We ran DFT-PBEsol on a sheet of Sb2S3 (+4.8% uniaxial strain along a shortest lattice vector, other dimensions held) and found that its nearest-neighbor distance averaged over all atoms is 2.691 Å, its height difference Δz between the highest and lowest atoms is 6.303 Å, its shortest center-to-vertex distance in the S coordination polyhedron is 2.642 Å and its longest S–neighbour distance in the first coordination sphere is 2.888 Å.

We ran DFT-PBE on CdHgS2 (R3m) (-0.5% uniaxial strain along [11-20]) and found that its average volume per atom is 26.4 Å³ per atom.

When CdZn4Te5 (I-4m2) is calculated with DFT-PBE, the mass density is 5.455 g/cc, the nearest-neighbor distance averaged over all atoms is 2.699 Å, the lattice parameter along the a axis is 4.431 Å, the length of lattice vector c is 31.38 Å and the average of the 4 shortest interatomic distances from the Te site is 2.716 Å.

We ran DFT-PBEsol on Co4GaGe3 (R3, No. 146) and found that its average volume per atom is 12.0 Å³ per atom.

When LiHg3 (P6_3/mmc, No. 194) (+3.6% biaxial strain parallel to (0001), zero out-of-plane strain) is calculated with WC, the density of electronic states g(E) within roughly 0.2 eV on either side of the Fermi level is 0.300 states/eV per atom.

We ran DFT-PBEsol on MnFePtNi9 (Amm2, No. 38) and found that its net spin moment is 0.96 μB per atom.

We ran HSE06@PBE on cubic LaAlO3 (Pm-3m) (+2% biaxial strain in the (001) plane, other dimensions held) and found that its computed lowest direct bandgap is 5.128 eV. As measured, unstrained LaAlO3 (perovskite, R-3c) has a band gap of 5.6 eV.

We ran hybrid DFT (HSE06) on double perovskite Ba2CdWO6 and found that its computed lowest direct bandgap is 4.722 eV.

We ran DFT (r2SCAN) on SnTi4C3Ge2 (P3m1, No. 156) (remark: doubtful: it includes the strain energy of another functional's geometry) and found that its E_f is 0.03 eV per atom.

We ran DFT-PBEsol on SnSi2O6 (C2, No. 5) (+2.4% biaxial strain parallel to (100), zero out-of-plane strain) and found that its electron effective mass m* is 0.59 m_0.

When Pt2LaZn (P4/mmm, No. 123) is calculated with DFT-PBEsol, the E_f is -0.66 eV per atom.

When Li2Cl3 (R-3c, No. 167) is calculated with DFT (LDA), the average volume per atom is 17.3 Å³ per atom.

We ran AM05 on ordered Cd0.5Hg0.5InAlO4 (Pm, No. 6) ((001) plane strained biaxially by -0.8%) and found that its average volume per atom is 12.5 Å³ per atom.

When CsCl-type LiAu (Pm-3m) (+3% shear strain between [001] and [110]) is calculated with DFT-PBEsol, the nearest-neighbor distance averaged over all atoms is 2.635 Å, the shortest center-to-vertex distance in the Li coordination polyhedron is 2.635 Å and the longest Li–neighbour distance in the first coordination sphere is 2.711 Å.

We ran r²SCAN+rVV10 on SbTaAs2Cl2 (P3m1, No. 156) and found that its density of electronic states g(E) within roughly 0.2 eV on either side of the Fermi level is 0.745 states/eV per atom.

When ordered In0.5Ga0.5P (Cm, No. 8) ([100] axis strained uniaxially by +0.75%) is calculated with PBE0@PBE, the computed lowest direct bandgap is 2.111 eV. Measurements on unstrained In0.5Ga0.5P (alloy, F-43m) find a band gap of 1.98 eV.

When Mg4GeSiO8 (P3m1) is calculated with SevenNet-0 (machine-learned potential), the E_f is -2.55 eV per atom.

When zinc-blende indium monoarsenide (F-43m, No. 216) ((001) plane strained biaxially by -1%) is calculated with revPBE+D3(BJ) (remark: doubtful: the smearing may have much effect on the result; without LO-TO splitting), the highest-frequency Γ mode without LO–TO splitting is 219 1/cm. As measured, unstrained InAs (zinc blende, F-43m) has a highest zone-centre phonon of 218.7 cm⁻¹ (300 K, micro-Raman backscattering).

When CaAgAs (P6_3/mmc, No. 194) (with the lattice vectors of CaAuAs) is calculated with hybrid DFT (HSE06), the computed lowest direct bandgap is 0.432 eV.

When manganous sulfide (Cmc2_1, No. 36) is calculated with DFT-PBEsol, the Hill shear modulus is 13.74 GPa, the VRH Young's modulus is 38.11 GPa, the maximum local spin moment is 3.659 μ_B, the Poisson's ratio from the Hill-averaged bulk and shear moduli is 0.387, the speed of sound (longitudinal, polycrystalline) is 4.462 km s⁻¹ and the S-wave velocity of the polycrystalline material is 1.917 km s⁻¹. When MnS (α, Fm-3m) is measured, the ordered moment is 5 μB (for Mn, low temperature, neutron diffraction).

When CaPd2P2 (I4/mmm, No. 139) ((001) plane strained biaxially by +3%) is calculated with DFT (r2SCAN), the average volume per atom is 17.3 Å³ per atom.

We ran rigid-ion Morse (force field) on Ba3Sn2TiO9 (P4/mmm, No. 123) and found that its lowest zone-center optical phonon frequency (negative if imaginary) is 89.70 1/cm.

We ran DFT-PBE on VNb2TaO8 (P2/m, No. 10) ([100] axis strained uniaxially by +1%) and found that its average volume per atom is 11.6 Å³ per atom.

When AuCuIn4 (I422, No. 97) is calculated with PET-OMat-S (machine-learned potential), the E_f is -0.08 eV per atom.